Calculated properties

Crystal; Symmetry; Case; Method; Remark; Result; experiment
NaHSO4; P21/c; -; r2SCAN; doubtful; hole effective mass (harmonic mean over directions) 8.258 mₑ; -
Sc2Ti2O7; C2/m; uniaxially strained by +1.5% along [100], zero transverse strain; PBEsol; doubtful; hole effective mass (harmonic mean over directions) 1.388 mₑ; -
LaTaO4; Cmmm; -; PBEsol; -; hole effective mass (harmonic mean over directions) 1.300 mₑ; -
LaTa3O9; C2/m; under uniaxial strain of +2% in the [010] direction; rev-vdW-DF2; -; hole effective mass (harmonic mean over directions) 1.585 mₑ; -
BiSbTe3; Pnma; -; r2SCAN+rVV10; -; hole effective mass (harmonic mean over directions) 0.205 mₑ; BiSbTe3 (R-3m): hole mass = 0.14 m_e (single crystal, cyclotron mass, field normal to sample surface, p-type metallic sample, Shubnikov-de Haas oscillations)
ordered GaP0.25As0.75; Amm2; -; MS2; -; hole effective mass (harmonic mean over directions) 0.128 mₑ; -
ordered In0.5GaAl0.5O3; R3; under uniaxial strain of +1.5% in the [0001] direction; PBEsol; doubtful; hole effective mass (harmonic mean over directions) 1.425 mₑ; -
CdZnSSe; Cm; -; PBE; -; hole effective mass (harmonic mean over directions) 0.296 mₑ; -
ordered MoS0.75SeTe0.25; Pm; -; LDA; -; hole effective mass (harmonic mean over directions) 0.878 mₑ; -
LaSc2S4I; P4/mmm; -; PBEsol; -; "hole effective mass (harmonic mean over directions) 0.610 mₑ; arithmetic mean of the Voigt and Reuss shear moduli 14.54 GPa; polycrystalline Young's modulus (Hill) 40.03 GPa; elastic stiffness coefficient c11 88.95 GPa; elastic stiffness coefficient c12 56.06 GPa"; -
delafossite copper aluminum oxide; R-3m; +1.6% biaxial (0001) strain at constant perpendicular cell length; PBE; doubtful; hole effective mass (harmonic mean over directions) 2.717 mₑ; unstrained CuAlO2 (delafossite 3R, R-3m): hole mass = 0.6 m_e (single crystal, in the basal plane, 300 K, ARPES)
Sr2Hf2O5Te; I422; external pressure of 2 GPa; PBEsol; -; hole effective mass (harmonic mean over directions) 0.340 mₑ; -